Sc3Zn3Ga2 (Cmcm) was studied in r2SCAN meta-GGA, where its orbital-resolved DOS at EF for Sc 3d (eV⁻¹ per Sc atom) equals 1.10, its orbital-resolved DOS at EF for Zn 3d (eV⁻¹ per Zn atom) equals 0.017, its orbital-resolved DOS at EF for Ga 4s (eV⁻¹ per Ga atom) equals 0.012 and its orbital-resolved DOS at EF for Ga 4p (eV⁻¹ per Ga atom) equals 0.25.
Within r2SCAN+rVV10, Ba2Ga3Bi2 (C2/m) is found to have an electric field gradient Vzz at Ba of -3.10 ×10²¹ V/m², an electric field gradient asymmetry η at the barium nucleus of 0.44, a Ba quadrupolar coupling magnitude of 17.7 MHz, a position of the highest-frequency peak in the barium NQR spectrum of 9.13 MHz, an electric field gradient Vzz at Bi of 54.1 ×10²¹ V/m² and an electric field gradient asymmetry η at the bismuth nucleus of 0.58.
Ba3FeSn2O9 (P-3m1) was studied in r2SCAN+U, where its calculated Eg (with SOC) equals 0.00 eV.
LaPt2SnSi (P4/nmm) was studied in r2SCAN meta-GGA, where its D(EF) with spin-orbit interaction equals 0.53 per eV per atom.
YCu5Al (Pnma) was studied in r2SCAN meta-GGA, where its mean net atomic charge of Y from Bader analysis equals 1.70 e, its mean net atomic charge of Cu from Bader analysis equals -0.55 e and its mean net atomic charge of Al from Bader analysis equals 1.06 e.
V6BP2 (P-62m) was studied in r2SCAN meta-GGA, where its cell volume per atom equals 11.8 Å3/atom.
Within r2SCAN meta-GGA, RbKCdPb (Ama2) is found to have a hole effective mass along [001] of 0.47 m_e, a hole effective mass along [100] of 1.1 m_e and a mh* along b of 2.8 m_e.
Ba2NiIr3O12 (C2/m) was studied in r2SCAN+U, where its first-neighbor distance r(Ni–O) equals 1.85 angstrom, its first-neighbor distance r(Ir–O) equals 1.87 angstrom and its first-neighbor distance r(Ba–O) equals 2.80 angstrom.
La8RhPt5 (I-4) was studied in r2SCAN meta-GGA, where its cell volume per atom equals 27.2 Å3/atom.
Fe3Co4Ge (P4/mmm) was studied in r2SCAN meta-GGA, where its absorption cross section per unit volume of a small sphere in water from 400 to 700 nm equals 13 μm²/μm³ and its absorption cross section per unit volume of a small sphere in water from 700 to 1350 nm equals 5.8 μm²/μm³.
Within r2SCAN+rVV10, the Mössbauer signal from 121Sb nuclei in Sn5Sb4Se (I4/mmm) is found to have a mean isomer shift δ with respect to InSb of -1.21 mm/s.
LaY2MgN (P4/mmm) was studied in r2SCAN meta-GGA, where its formation energy equals -0.76 eV atom⁻¹.
Within r2SCAN meta-GGA, Ca2NiN2 (I4/mmm) is found to have a site-averaged Ni spin moment (incl. induced contributions) of 1.87 μB.
Within r2SCAN meta-GGA, CaNiCu (Cm) is found to have a Ni 3d orbital occupancy per atom of 9.0, a Ni 3d-band center vs. EF (occupied states) of -1.61 eV, a Cu 3d orbital occupancy per atom of 9.8 and a Cu 3d-band center vs. EF (occupied states) of -3.15 eV.
Cu3SbSe4 (P-43m) was studied in r2SCAN meta-GGA, where its interband contribution to ε2 at 0.5 eV equals 19, its interband contribution to ε2 at 0.75 eV equals 16, its interband contribution to ε2 at 1 eV equals 7.5, its interband contribution to ε2 at 1.25 eV equals 4.7, its interband contribution to ε2 at 1.5 eV equals 5.1 and its interband contribution to ε2 at 2 eV equals 6.6.
Mn2GaGe (I4mm) was studied in r2SCAN meta-GGA, where its free-carrier plasma frequency equals 3.53 eV, its Fermi velocity vF (rms) equals 4.99 ×10⁵ m/s, its product of resistivity and mean free path equals 22.1 ×10⁻¹⁶ Ω m², its minimum plasma energy ħω_p equals 1.15 eV, its ωp,max equals 4.25 eV and its ρλ along the most favorable axis equals 15.5 ×10⁻¹⁶ Ω m².
Cs3In2Br9 (P6_3/mmc) was studied in r2SCAN+rVV10, where its average electron effective mass equals 0.75 m_e.
Mg4Sn5 (I4/mmm) was studied in r2SCAN meta-GGA, where its electric field gradient Vzz at Mg equals 0.16 ×10²¹ V/m², its electric field gradient asymmetry η at the magnesium nucleus equals 0.28, its Mg quadrupolar coupling magnitude equals 0.757 MHz and its position of the highest-frequency peak in the magnesium NQR spectrum equals 0.224 MHz.
Within r2SCAN meta-GGA, MnB (I41/amd) is found to have a cell volume per atom of 8.4 Å3/atom. As measured, MnB (Pnma) has a volume of 8.59 Å³/atom (300 K, diffraction).
BaZr2N3 (Immm) was studied in r2SCAN meta-GGA, where its Zr quadrupolar coupling magnitude equals 10.2 MHz and its position of the highest-frequency peak in the zirconium NQR spectrum equals 2.79 MHz.
HoMn2O5 (Pbam) was studied in r2SCAN+U, where its mean net atomic charge of Ho from Bader analysis equals 2.24 e, its mean net atomic charge of Mn from Bader analysis equals 1.91 e and its mean net atomic charge of O from Bader analysis equals -1.21 e.
YZrAg6 (Pmm2) was studied in r2SCAN meta-GGA, where its free-carrier plasma frequency equals 3.69 eV, its Fermi velocity vF (rms) equals 4.35 ×10⁵ m/s, its product of resistivity and mean free path equals 17.6 ×10⁻¹⁶ Ω m², its minimum plasma energy ħω_p equals 3.03 eV, its ωp,max equals 4.52 eV and its ρλ along the most favorable axis equals 12.3 ×10⁻¹⁶ Ω m².
ZnC (P-3m1) was studied in r2SCAN+rVV10, where its absorption cross section per unit volume of a small sphere in water from 400 to 700 nm equals 15 μm²/μm³ and its absorption cross section per unit volume of a small sphere in water from 700 to 1350 nm equals 4.2 μm²/μm³.
Rb3ZnMn2F9 (P-3m1) was studied in r2SCAN+U, where its formation energy equals -2.97 eV atom⁻¹.